First-principles data

Task: estimate the r²SCAN+rVV10 result for HfPdAg (space group I4mm).
Answer: density of states within about 0.2 eV of the Fermi level 0.340 states/eV per atom and mean Fermi velocity 5.681 10⁵ m/s

Q: What does r2SCAN meta-GGA give for Y4Sb3S (space group Pmm2) (+1% biaxial strain in the (100) plane)?
A: The volume is 29.0 Å³/atom.

Q: What does DFT (PBEsol) give for V₃Te₄ (space group C2/m) (+4.5% shear deformation between [100] and [010])?
A: The density of states within about 0.2 eV of the Fermi level is 0.733 states/eV per atom, the spin polarisation near the Fermi level is 9.14 %, the largest spin moment on one atom is 1.681 μB, the energy relative to the unstrained cell is 7.161 meV/atom and the shear stress is 2.436 GPa.

Q: What does HSE06 hybrid DFT give for CdBiAsO₅ (space group P1̄) (+3% (001) biaxial strain)?
A: The calculated smallest direct gap is 4.566 eV.

Q: What does r2SCAN meta-GGA give for TiSiSe (space group P4/nmm) (using the ZrSiSe cell parameters) (remark: without LO-TO splitting)?
A: The top optical phonon is 344 cm-1.

Q: What does PET-MAD-S 1.6 (machine-learned potential) give for Ca₄CdPb₂ (space group R3̄m)?
A: The elastic constant C44 is 22.55 GPa, the Poisson's ratio (Hill average) is 0.214, the longitudinal speed of sound in a polycrystal is 3.553 km/s, the transverse speed of sound in a polycrystal is 2.144 km/s and the elastic Debye temperature is 222.5 K.

Q: What does PET-MAD-S 1.6 (machine-learned potential) give for Ta₄Nb₃W (space group P4/mmm)?
A: The elastic constant C44 is 36.66 GPa, the Poisson's ratio (Hill average) is 0.383, the longitudinal speed of sound in a polycrystal is 3.589 km/s, the transverse speed of sound in a polycrystal is 1.563 km/s and the elastic Debye temperature is 201.1 K.

Task: estimate the PET-OMat-S (machine-learned potential) result for Sr₂Cu₂Cr₂TeS₅ (space group Pm).
Answer: lowest optical phonon at the zone centre (negative if imaginary) 59.64 cm⁻¹

Q: What does r²SCAN+D3(BJ) give for HfTeSe₄ (space group C2/m)?
A: The energy of formation is -0.77 eV/atom.

Q: What does r2SCAN meta-GGA give for Ca₂BiInS₅ (space group Cmc2₁) (pressurized to 6 GPa)?
A: The mean electron mass is 0.31 m_e.

Task: estimate the DFT-LDA result for In₂NSb (space group R3m).
Answer: density of states within about 0.2 eV of the Fermi level 0.328 states/eV per atom and mean Fermi velocity 4.701 10⁵ m/s

Experiment gives NiAl (Pm-3m) a bulk modulus of 158 GPa.
Q: What does EAM (force field) give for NiAl (space group R3̄m)?
A: The bulk modulus is 150 GPa.

Q: What does SCAN+rVV10 give for Ni₇Sn (space group P6̄m2) (-3.6% (0001) biaxial strain)?
A: The net moment is 0.43 μB/atom.

Q: What does r2SCAN meta-GGA give for Mn2C (space group I4/mcm) (remark: doubtful)?
A: The energy of formation is 0.27 eV/atom.

Q: What does HSE06 hybrid DFT give for cubic KMnCl₃ (-3% (111) biaxial strain)?
A: The mean electron mass is 0.37 m_e.

Task: estimate the DFT (PBEsol) result for Nb₅Mo₃ (space group P4/mmm) (pressurized to 10 GPa) (remark: doubtful: the k-mesh, or the interpolation on it, may be too coarse).
Answer: density of states within about 0.2 eV of the Fermi level 0.712 states/eV per atom

Task: estimate the DFT-LDA result for Zn₂SiSe₄ (space group Fd3̄m).
Answer: volume 20.2 Å³/atom

Q: What does DFT (PBEsol) give for Sn₃Si₂ (space group R3m) (uniaxial [112̄0] strain of +0.8%)?
A: The energy relative to the unstrained cell is 0.474 meV/atom and the uniaxial stress, positive in tension is 0.672 GPa.

Q: What does r2SCAN meta-GGA give for La₂CoRu₂Ni (space group C2/m)?
A: The net moment is 0.28 μB/atom.

Task: estimate the r2SCAN meta-GGA result for C₈H₆Te₂ (space group P2₁/c) (pressurized to 2 GPa).
Answer: mean electron mass 1.60 m_e

Q: What does optB88-vdW give for HfGe (space group Pnma) (using the HfSi cell parameters)?
A: The density of states within about 0.4 eV of the Fermi level is 0.258 states/eV per atom.

When MoB2 (P6/mmm) is measured, the bulk modulus is 317 GPa (powder, synchrotron XRD in a diamond anvil cell to 32.1 GPa).
Task: estimate the DFT (PBEsol) result for α-MoB₂.
Answer: bulk modulus 320 GPa

Task: estimate the HSE06 hybrid DFT result for MgIn2SnAs4 (space group P1).
Answer: calculated band gap 0.64 eV

Q: What does r2SCAN meta-GGA give for Sn₄CSi₃ (space group Amm2)?
A: The lattice constant a is 4.070 Å, the lattice constant b is 8.228 Å, the lattice constant c is 11.60 Å, the density is 4.882 g/cm³, the mean distance to the nearest neighbour is 2.322 Å and the shortest distance from C to its first shell of neighbours is 2.247 Å.

Q: What does DFT (PBEsol) give for Cs₂NaNbOH₅ (space group I4mm) (remark: doubtful: the average over energy may be far from the value at the Fermi level itself, and can even change the other way)?
A: The density of states within about 0.2 eV of the Fermi level is 0.487 states/eV per atom.

Task: estimate the DFT (PBEsol) result for Sr₄Zn (space group I4/mmm) (+1.2% (100) biaxial strain).
Answer: volume 42.7 Å³/atom

Q: What does r²SCAN+rVV10 give for SrTaH₇ (space group P2₁/m)?
A: The calculated smallest direct gap is 1.888 eV.

Q: What does HSE06@PBE give for Cd₄Se₃Te (space group Cm) ((100) plane strained biaxially by +2.4%, remaining dimensions unchanged)?
A: The calculated smallest direct gap is 1.032 eV.

Task: estimate the LMBJ result for BaSrZnP₂ (space group Cmc2₁).
Answer: mean electron mass 0.39 m_e

Measurements on unstrained CdIn2Se4 (P-42m) find a smallest direct gap of 1.72 eV (photocurrent spectral response in a photoelectrochemical cell).
Q: What does PBEsol+D3(BJ) give for pseudocubic CdIn₂Se₄ (using the MgIn₂Se₄ cell parameters)?
A: The calculated smallest direct gap is 0.937 eV.

Q: What does DFT (PBEsol) give for Sc6GeC (space group P2/m)?
A: The volume is 21.5 Å³/atom.

Q: What does DFT (PBEsol) give for LaAsO3 (space group R3m)?
A: The mean electron mass is 1.05 m_e.